Calculated properties

Compound	Symmetry	System	Functional	Volume [Å³/atom]	experiment
Y3As2	R-3m	-	HSE12s	28	-
Hg₂GeSiAs₄	I-4	uniaxial strain ∥ [001]: +1%	SOGGA	24	-
CaZrSb	P4/nmm	-	PBEsol	26	-
beta-iron monoboride	-	-	r²SCAN+rVV10	8	volume 8.23 Å³/atom (300 K, diffraction)
ordered Cs₀.₂₅K₀.₇₅H	I4/mmm	at 1.5 GPa	r²SCAN	23	-
Ca₂BiNbO₆	R-3	-	r²SCAN	14	-
In₄Al₂As₃Sb₃	P3m1	-	PBEsol	29	-
LaMoN₃	Cmcm	-	r²SCAN	15	-